Computed values

Pb2SiGeN4 (P3m1), +2% biaxial strain in the (0001) plane / r²SCAN+rVV10 / average volume per atom: 16.4 Å3/atom
β-BiI (C2/m) / revPBE+D3 / average volume per atom: 41.5 Å3/atom; vs measured: volume 39.78 Å³/atom (diffraction)
LuLaO3 (P21/m, no. 11) / PBEsol+D3(BJ) / average volume per atom: 13.9 Å3/atom
hexagonal GaN, ε_biax = +1.2% in the (11-20) plane / GFN1-xTB (tight binding) / average volume per atom: 13.2 Å3/atom; vs measured: unstrained GaN (P63mc): volume 11.52 Å³/atom (diffraction)
ZnPbMgS3 (Imm2, no. 44), at p = 2 GPa / PBE / average volume per atom: 20.2 Å3/atom
FeNi3 (Pmmn, no. 59), ε_biax = +1% in the (001) plane / PBE / average volume per atom: 11.2 Å3/atom; vs measured: unstrained FeNi3 (Pm-3m): volume 11.14 Å³/atom (diffraction)
Pt3Ta (Pmmn, no. 59), ε_biax = -2% in the (001) plane / PET-OMat-S (machine-learned potential) / average volume per atom: 15.5 Å3/atom; vs measured: unstrained Pt3Ta (Pmmn): volume 15.39 Å³/atom (diffraction)
NbTaN2 (Imm2, no. 44) / PBEsol / average volume per atom: 10.7 Å3/atom